Simulation summary

Q: What does GAM give for Tl₂PdF₃Br (space group Amm2) (remark: doubtful: it relaxed to a cell whose proportions differ from the given one's by over 8%)?
A: The electron effective mass is 1.07 m_e.

Q: What does GGA-PBEsol give for Ca2YS3 (space group P-3m1) (-3% uniaxial strain along [0001])?
A: The volume is 21.2 Å³/atom.

Q: What does r²SCAN give for Sr2MnSnO6 (space group I4/m) (-2.4% biaxial strain in the (001) plane)?
A: The magnetic moment is 0.30 μB/atom.

Q: What does r²SCAN give for Ir2Rh3Al5 (space group P4/mmm)?
A: The resistivity at 300 K is 5.5 μΩ cm.

In experiments on unstrained WAlO4 (C2/m), the volume is 9.78 Å³/atom (diffraction).
Q: What does GGA-PBEsol give for WAlO4 (space group Cmmm) (+2% biaxial strain in the (001) plane)?
A: The volume is 10.2 Å³/atom.

Q: What does MACE-MPA-0 (machine-learned potential) give for Zr₂Cu₂Ag₂InAl (space group P4̄m2)?
A: The shear modulus (Hill average) is 45.28 GPa, the Young's modulus (Hill average) is 121.0 GPa, the elastic constant C11 is 198.8 GPa, the elastic constant C12 is 65.23 GPa, the elastic constant C13 is 105.0 GPa and the elastic constant C33 is 158.1 GPa.

Task: estimate the r²SCAN+D3(BJ) result for Sb₂SSeTe (space group P2₁/m) (+1% (010) biaxial strain).
Answer: longest distance from Sb to its first shell of neighbours 3.214 Å and strain normal to the (010) plane -0.301 %

Q: What does WC give for Rh₂CuAl (space group I4/mmm) (lattice parameters set to Pt₂CuAl values)?
A: The density of states within about 0.2 eV of the Fermi level is 1.065 states/eV per atom and the mean Fermi velocity is 3.392 10⁵ m/s.

Q: What does r²SCAN give for RaAuSF (space group P4/nmm)?
A: The volume is 22.2 Å³/atom.

Experiment gives unstrained Cu2ZnSiS4 (Pmn21) a volume of 18.26 Å³/atom (296 K, diffraction).
Q: What does r²SCAN give for wurtz-kesterite CZSiS (+1.2% (100) biaxial strain)?
A: The volume is 18.2 Å³/atom.

Task: estimate the PET-MAD-S 1.6+D3(BJ) (machine-learned potential) result for InGa₄BP₆ (space group P3m1).
Answer: shear modulus (Hill average) 49.91 GPa, Young's modulus (Hill average) 125.8 GPa, elastic constant C11 154.7 GPa, elastic constant C12 54.01 GPa, elastic constant C13 43.85 GPa and elastic constant C33 196.0 GPa

Q: What does HISS give for Ba₃LaO₄ (space group C2/m) (-1.5% (001) biaxial strain)?
A: The density of states within about 0.2 eV of the Fermi level is 0.208 states/eV per atom, the energy relative to the unstrained cell is 4.765 meV/atom and the mean in-plane stress, positive in tension is -2.690 GPa.

Task: estimate the r²SCAN result for Ag₂GaAlS₄ (space group I4̄).
Answer: bulk modulus 70 GPa

Task: estimate the r²SCAN result for Cu₃Si (tricopper silicide) (space group Pm3̄m).
Answer: electron-phonon coupling constant λ 0.276 and electrons' mean free path at 300 K 15.76 nm

Q: What does HSE give for In₂Ga₂Sb₃As (space group P3m1) (-3% (0001) biaxial strain)?
A: The calculated band gap is 0.00 eV.

Task: estimate the GGA-PBEsol result for Sc₄NS₃ (space group Cmmm).
Answer: formation energy -1.98 eV/atom